Simulation summary

Within OFR2, Si5CGe4 [R3m] (remark: doubtful: it includes the strain energy of another functional's geometry) is found to have a heat of formation of 0.21 eV/atom.
Within r2SCANh, ScSb3Se4S2 [Pm] is found to have a calculated band gap of 1.27 eV.
Within AM05, WRuIrCo [Pmmm] is found to have an average volume per atom of 13.1 Å³/atom.
ordered Sc0.25Ga0.5Al0.25N [Pmm2] was studied in SevenNet-0 (machine-learned potential), where its incompressibility equals 167 GPa.
KMg4As3 [R-3m] was studied in GGA-PBEsol (remark: doubtful), where its static dielectric constant κ equals 13.7.
hexagonal cadmium(II) sulfide (+1% [1-100] uniaxial strain) was studied in Stillinger-Weber (force field), where its strain energy per atom equals 0.807 meV atom⁻¹ and its uniaxial stress (tension positive) equals 1.039 GPa.
ordered In0.75Ga0.25As [Amm2] was studied in r2SCAN+D3(BJ), where its calculated band gap equals 0.23 eV. In the lab, In0.75Ga0.25As (alloy, F-43m) shows a band gap of 0.57 eV (13 K, photoluminescence).
Within GGA-PBEsol, the scandium gallium aluminum nitride ScGaAlN3 [Imm2] (-2% (001) biaxial strain) is found to have an average volume per atom of 9.4 Å³/atom.
Within optB88-vdW, V2NP [P63/mmc] is found to have an average volume per atom of 11.1 Å³/atom.
the Au-Sn compound Au2Sn [I4/mmm] was studied in GGA-PBEsol (remark: doubtful), where its mean carrier speed at the Fermi energy equals 10.81 10⁵ m/s.
Within GGA-PBEsol, the La-Gd-Y-Bi compound LaGd3Y4Bi4 [C2/m] is found to have a calculated band gap of 0.00 eV.
Within WC, L12 CrPd3 [Pm-3m] (remark: not the ground state) is found to have a mean density of states in a window of roughly ±0.2 eV centred on EF of 1.356 states/eV per atom, a mean carrier speed at the Fermi energy of 2.574 10⁵ m/s, a spin polarisation of the electronic states near the Fermi level of 54.94 % and a maximum spin magnetic moment on a single atom of 2.602 μ_B.
the Ta-V-Mn compound TaV2Mn [Immm] was studied in MACE-MPA-0 (machine-learned potential), where its Hill shear modulus equals 65.95 GPa, its Hill Young's modulus EH equals 178.6 GPa, its ν (Hill average) equals 0.354, its speed of sound (longitudinal, polycrystalline) equals 5.378 km/s, its transverse wave speed cT in a polycrystalline solid equals 2.556 km/s and its Debye temperature (elastic) equals 356.1 K.
Within HSEsol, the Ca-La-Pd-Ga compound CaLaPdGa [F-43m] (remark: without LO-TO splitting) is found to have a highest phonon wavenumber at q = 0 (without LO–TO splitting) of 182 cm^-1.
NbNi2 [Immm] was studied in vdW-DF-C09, where its mean density of states in a window of roughly ±0.2 eV centred on EF equals 0.732 states/eV per atom and its mean carrier speed at the Fermi energy equals 3.926 10⁵ m/s.
Rb2MgSiS4 [I-42m] was studied in PET-OMAD-S (machine-learned potential), where its Hill shear modulus equals 15.12 GPa, its Hill Young's modulus EH equals 38.37 GPa, its C11 equals 51.14 GPa, its C12 equals 11.91 GPa, its C13 equals 8.47 GPa and its C33 equals 97.77 GPa.
Within r2SCAN+D3(BJ), hafnium ditelluride [P6_3mc] is found to have a lowest optical-branch frequency at the BZ center (negative for an imaginary mode) of 15.99 cm^-1.
Within GGA-PBEsol, scandium niobate [P2_1/c] is found to have a lowest optical-branch frequency at the BZ center (negative for an imaginary mode) of -81.44 cm^-1, an average high-frequency dielectric constant of 5.887 and a long-wavelength refractive index n∞ averaged over polarisation directions of 2.426.
Within r2SCAN+D3(BJ)-ATM, ordered Cs0.25Rb0.25K0.5I [P2/m] is found to have a calculated band gap of 4.51 eV.
Nb3W4Mo [P4/mmm] was studied in r2SCAN+SOC, where its average volume per atom equals 16.5 Å³/atom.
Within GGA-PBEsol, the Ca-Mn-Bi compound CaMn2Bi2 [I4/mmm] (under an applied pressure of 0.5 GPa) (remark: without LO-TO splitting) is found to have a highest phonon wavenumber at q = 0 (without LO–TO splitting) of 202 cm^-1.
Ta2NbSi [Ama2] was studied in DFT-LDA, where its mean density of states in a window of roughly ±0.2 eV centred on EF equals 1.118 states/eV per atom.
Within r²SCAN, the Rh-Cu compound RhCu [I4_1/amd] is found to have a basal-plane resistivity scaling figure of merit (ρ0λ) of 9.366 10⁻¹⁶ Ω m² and a ρλ along the c-axis of 12.07 10⁻¹⁶ Ω m².
LaY3Sb2Se2 [Pm] (biaxially strained by -1.5% in the (100) plane, cell otherwise fixed) was studied in PET-OMAD-S (machine-learned potential) (remark: without LO-TO splitting), where its highest phonon wavenumber at q = 0 (without LO–TO splitting) equals 200 cm^-1.